{"compound": "Sc4TeS4", "space_group": "#87", "method": "r2SCAN meta-GGA", "shear modulus [GPa]": 50, "Young's modulus [GPa]": 123}
{"compound": "calcium metaborate", "space_group": "#60", "method": "DFT (PBEsol)", "bulk modulus [GPa]": 79}
{"compound": "orthorhombic perovskite neodymium scandate", "method": "r2SCAN meta-GGA", "volume [Å³/atom]": 13.0, "observed": "volume = 12.91 Å³/atom (diffraction)"}
{"compound": "Zr2Cu2As3", "space_group": "#194", "system": "(0001) facet", "method": "r2SCAN meta-GGA", "work function [eV]": 4.51}
{"compound": "Sr4Ca9Cd4O17", "space_group": "#123", "system": "ion: Cu, by: interstitial, directions: 1", "method": "r2SCAN (on a learned potential's structures, which DFT didn't relax again where its forces were small, with any size correction from that potential's own relaxations)", "migration barrier for interstitial Cu along the easiest path [eV]": 3.25}
{"compound": "AlTe3", "space_group": "Ibam", "system": "(411) surface", "method": "r2SCAN+D4", "remark": "perhaps lowered by a distortion", "surface energy [J/m2]": 0.10}
{"compound": "SrLa2O4", "space_group": "#62", "method": "r2SCAN meta-GGA", "formation energy [eV/atom]": -3.44}
{"compound": "Ag7PSe6", "space_group": "P213", "method": "r2SCAN meta-GGA", "formation energy [eV/atom]": -0.17}
{"compound": "GaAl3O6", "space_group": "#148", "system": "Cl in an interstitial position (Cl_i)", "method": "the study of a defect (r2SCAN, against HSE06's band edges)", "defect's formation energy in mid-gap, under the growth that favours it [eV]": 10.15, "mid-gap cost of interstitial Cl from its element [eV]": 8.95}
{"compound": "Nd3Cu3Sb4", "space_group": "#166", "method": "HSE06 hybrid DFT", "remark": "4f levels left out", "computed band gap [eV]": 0.00}
{"compound": "Mo3GaSi5", "space_group": "C2", "method": "r2SCAN meta-GGA", "shear modulus [GPa]": 161, "Young's modulus [GPa]": 386}
{"compound": "ThCuGeN", "space_group": "P4/nmm", "system": "(102) surface", "method": "r2SCAN meta-GGA", "remark": "on (102), nearest to N and Th", "barrier to splitting adsorbed NH3 in r2SCAN [eV]": 0.65, "transition-state energy for splitting NH3 in r2SCAN [eV]": -0.27, "energy of NH3's fragments side by side in r2SCAN [eV]": -0.81}
{"compound": "VW", "space_group": "#227", "method": "r2SCAN meta-GGA", "formation energy [eV/atom]": -0.08}
{"compound": "potassium dititanate", "space_group": "#12", "method": "r2SCAN+rVV10", "bulk modulus [GPa]": 71}
{"compound": "Pr3Pt3Sb4", "space_group": "#220", "system": "(110) facet", "method": "r2SCAN meta-GGA", "remark": "on (110), nearest to Pr and Pt", "energy of CH4's fragments side by side in r2SCAN [eV]": 1.08}
{"compound": "BaLa2MgSe5", "space_group": "#62", "method": "r2SCAN+rVV10", "formation energy [eV/atom]": -2.14}
{"compound": "V3O", "space_group": "#12", "method": "r2SCAN meta-GGA", "formation energy [eV/atom]": -1.12}
{"compound": "K2VSbSe2S3", "space_group": "#11", "method": "r2SCAN+rVV10", "magnetic moment [μB/atom]": 0.00}
{"compound": "Ba2ZnO3", "space_group": "#15", "method": "HSE06 hybrid DFT", "computed least direct gap [eV]": 4.42}
{"compound": "TiMnAl", "space_group": "#74", "method": "r2SCAN meta-GGA", "magnetic moment [μB/atom]": 0.56}
{"compound": "KSr7As3Te3", "space_group": "#146", "system": "neutral Te vacancy (V_Te), Te-rich chemical potentials", "method": "r2SCAN+rVV10", "formation energy [eV]": 4.53}
{"compound": "KAl7Si2F30", "space_group": "R-3", "method": "r2SCAN meta-GGA", "formation energy [eV/atom]": -3.70}
{"compound": "sodium orthovanadate", "space_group": "#74", "method": "r2SCAN meta-GGA", "formation energy [eV/atom]": -2.32, "observed": "Na3VO4 (cubic): formation enthalpy = -1841.4 kJ/mol, or -2.3856 eV/atom (298 K)"}
{"compound": "Sr12Ti10GeSiO36", "space_group": "#10", "system": "(010) facet", "method": "r2SCAN meta-GGA", "surface energy [J/m2]": 1.22}
{"compound": "Ti7SnO16", "space_group": "#11", "system": "(021) facet, on: cation", "method": "r2SCAN meta-GGA", "adsorption energy of H2O on a metal or metalloid ion [eV]": -1.06, "adsorption energy of NH3 on a metal or metalloid ion [eV]": -1.48, "adsorption energy of H2O on a metal or metalloid ion less that of NH3 [eV]": 0.42}
{"compound": "Sr5CaSi2O10", "space_group": "#4", "system": "(100) facet", "method": "r2SCAN meta-GGA", "remark": "on (100), next to O and Sr", "barrier to splitting adsorbed H2 in r2SCAN [eV]": 0.15, "energy of H2's fragments side by side in r2SCAN [eV]": -0.42, "transition-state energy for splitting H2 in r2SCAN [eV]": -0.02}
{"compound": "AlBF6", "space_group": "#225", "method": "r2SCAN meta-GGA", "volume [Å³/atom]": 9.8}
{"compound": "Th3UC4", "space_group": "#65", "method": "DFT (PBEsol)", "formation energy [eV/atom]": -0.22}
{"compound": "Ba2Ta4Nb3O8S2", "space_group": "#139", "method": "r2SCAN meta-GGA", "formation energy [eV/atom]": -2.39}
{"compound": "Ca2Y4NiGaGe4", "space_group": "#11", "system": "(001) facet", "method": "RPBE", "remark": "on (001), with the saddle 0.67 eV below the gas", "barrier to splitting gaseous N2 in RPBE [eV]": 0.00}
{"compound": "PbWTe3", "space_group": "P-1", "method": "DFT-LDA", "volume [Å³/atom]": 27.6}
{"compound": "Pd3ThS4", "space_group": "#223", "method": "r2SCAN meta-GGA", "density [g/cm³]": 7.41, "energy above competing phases [meV/atom]": -1, "cohesive energy [eV/atom]": 4.87, "states at Fermi level [per eV per atom]": 0.34}